HfN2OZr (space group Cm, no. 8) ((010) plane strained biaxially by +4.5%, remaining dimensions unchanged) was studied in LDA (remark: doubtful), where its me* equals 1.96 m0.
Ag2Nb3S6Te (space group Amm2) was studied in PBEsol, where its computed bandgap energy equals 0.00 eV.
Within LDA, Ag2AsBaP (space group I4mm, no. 107) is found to have an enthalpy of formation of -0.52 eV per atom.
Na4RuIrO6 (space group C2) (at 2 GPa) was studied in PBE, where its largest local spin magnetic moment μ_spin equals 1.508 Bohr magnetons.
In the lab, unstrained NiMn (Pm-3m) shows a volume of 13.23 Å³/atom (diffraction). Within PET-OMat-S (machine-learned potential), B2 NiMn (space group Pm-3m) (-2% biaxial strain in the (001) plane) is found to have a volume per atom of 12.3 Å3/atom.
Within PBEsol, AlBi2O6Ti (space group Fm-3m, no. 225) is found to have a volume per atom of 11.4 Å3/atom.
Within PBE, Co2Cu3Al3 (space group P-6m2) (on the lattice of Rh2Cu3Al3) is found to have an average DOS within approximately ±0.2 eV of the Fermi level of 0.731 states/eV per atom, a spin polarisation in the vicinity of the Fermi level of -15.58 % and a largest local spin magnetic moment μ_spin of 0.637 Bohr magnetons.
potassium manganese trifluoride (space group Pm-3m, no. 221) (same cell size and shape as KCuF3) was studied in PBEsol, where its magnetic moment per atom equals 1.00 μB per atom.
Within HSE06@PBE, AlAs2GaIn2P2 (space group Pmm2, no. 25) (applied [100]–[010] shear of +1.5%) is found to have a computed direct band gap of 1.624 eV.
In2N5Sc3 (space group I4/mmm, no. 139) ((001) plane strained biaxially by +0.5%) was studied in PET-MAD-S 1.6 (machine-learned potential) (remark: without LO-TO splitting), where its ω_max(Γ) equals 626 cm^-1.
tapiolite-(Mn) (manganese tantalate) was studied in PBE+U, where its enthalpy of formation equals -3.10 eV per atom.
Within r²SCAN, FeMn (space group P4/mmm, no. 123) (under uniaxial strain of +1.6% in the [001] direction) (remark: doubtful) is found to have a volume per atom of 10.2 Å3/atom.